Calculated properties

CsRbCd<sub>2</sub>Bi<sub>2</sub> [No. 99] by MACE-MPA-0 (machine-learned potential) -> lowest zone-center optical phonon frequency (negative if imaginary) 35.10 1/cm
Al<sub>5</sub>P<sub>3</sub>As<sub>2</sub> [No. 44] by DFT (r2SCAN) -> longest As–X distance (X = first-shell neighbor) 2.452 Å
In<sub>2</sub>Al<sub>3</sub>As<sub>5</sub> [No. 119] by DFT (PBEsol) -> cell volume per atom 24.8 Å^3/atom
thiogallate-type cadmium aluminum selenide by LAK -> E<sub>form</sub> -0.96 eV/atom
AgCu<sub>4</sub>Al<sub>3</sub> [No. 156] by DFT (r2SCAN) -> resistivity ρ at 300 K 11.5 μΩ·cm
CsKAuSb [P21/m] by DFT (r2SCAN) -> calculated E<sub>gap</sub> 0.93 eV
Si<sub>6</sub>GeC<sub>5</sub> [No. 157], +3% [1-100]/[0001] shear strain by B1WC -> calculated lowest direct band-gap energy E<sub>dir</sub> 2.297 eV
A15 Mo<sub>3</sub>Ir by MACE-MPA-0 (machine-learned potential) -> lowest zone-center optical phonon frequency (negative if imaginary) -26.76 1/cm
GaP [Pa-3] by PET-MAD-S 1.6 (machine-learned potential) -> lattice thermal conductivity at 300 K, averaged over x, y and z 28.19 W/(m·K), orientation-averaged phonon thermal conductivity at 300 K for isotopically pure material 28.85 W/(m·K) [expt.: GaP (F-43m): thermal conductivity 100 W/(m K) (300 K)]
HfZrPtSe6 [P3m1], +1% biaxial strain in the (0001) plane by sX-LDA -> strain energy 2.263 meV/atom, mean in-plane stress σ<sub>∥</sub> (positive = tensile) 1.649 GPa
ScZr<sub>2</sub>Ga<sub>6</sub> [No. 191] by AM05 (remark: doubtful: it includes the strain energy of another functional's geometry) -> E<sub>form</sub> -0.56 eV/atom
RbBeCl3 [Cmc21], +2.4% uniaxial strain along [001], other dimensions held by DFT (PBEsol) -> static dielectric constant κ 6.1